{"formula": "PtNiAl2", "sg": "Cm, No. 8", "xc": "GGA-PBEsol", "remark": "without LO-TO splitting", "highest phonon wavenumber at q = 0 (without LO–TO splitting) [cm⁻¹]": 379}
{"formula": "Rh3CuAl4", "sg": "P4/mmm, No. 123", "xc": "SevenNet-0 (machine-learned potential)", "remark": "without LO-TO splitting", "highest phonon wavenumber at q = 0 (without LO–TO splitting) [cm⁻¹]": 356}
{"formula": "TiIrCu", "sg": "Cmcm", "case": "on the lattice of TiCoCu", "xc": "r²SCAN", "remark": "without LO-TO splitting", "highest phonon wavenumber at q = 0 (without LO–TO splitting) [cm⁻¹]": 340}
{"formula": "AuSnSb2", "sg": "Cmmm, No. 65", "case": "at 1 GPa", "xc": "PET-OMat-S (machine-learned potential)", "remark": "without LO-TO splitting", "highest phonon wavenumber at q = 0 (without LO–TO splitting) [cm⁻¹]": 135}
{"formula": "Nb2CoSi2", "sg": "Immm, No. 71", "xc": "MACE-MPA-0 (machine-learned potential)", "remark": "without LO-TO splitting", "highest phonon wavenumber at q = 0 (without LO–TO splitting) [cm⁻¹]": 404}
{"formula": "SnVSe2Te2", "sg": "P3m1, No. 156", "xc": "rVV10", "remark": "without LO-TO splitting", "highest phonon wavenumber at q = 0 (without LO–TO splitting) [cm⁻¹]": 270}
{"formula": "monoclinic Cu2GeS3", "sg": "Cc", "case": "+1.6% uniaxial strain along [001], other dimensions held", "xc": "PET-MAD-S 1.6 (machine-learned potential)", "remark": "without LO-TO splitting", "highest phonon wavenumber at q = 0 (without LO–TO splitting) [cm⁻¹]": 380}
{"formula": "Mo3S5Se", "sg": "R3, No. 146", "xc": "r²SCAN+rVV10", "remark": "without LO-TO splitting", "highest phonon wavenumber at q = 0 (without LO–TO splitting) [cm⁻¹]": 467}
{"formula": "TaV2Mo5", "sg": "I4/mmm", "xc": "r²SCAN", "remark": "without LO-TO splitting", "highest phonon wavenumber at q = 0 (without LO–TO splitting) [cm⁻¹]": 319}
{"formula": "Pt3Au2Cu", "sg": "P-3m1", "case": "-1.5% uniaxial strain along [1-100]", "xc": "HSE", "remark": "without LO-TO splitting", "highest phonon wavenumber at q = 0 (without LO–TO splitting) [cm⁻¹]": 231}
{"formula": "CoB2", "sg": "P63/mmc, No. 194", "xc": "PET-MAD-S 1.6 (machine-learned potential)", "remark": "without LO-TO splitting", "highest phonon wavenumber at q = 0 (without LO–TO splitting) [cm⁻¹]": 699}
{"formula": "cubic BAs", "case": "+1.5% uniaxial strain along [001]", "measured": "unstrained BAs (zinc blende, F-43m): highest zone-centre phonon 698 cm⁻¹ (single crystal, 294 K, Raman spectroscopy)", "xc": "PBEsol+D3", "remark": "without LO-TO splitting", "highest phonon wavenumber at q = 0 (without LO–TO splitting) [cm⁻¹]": 692}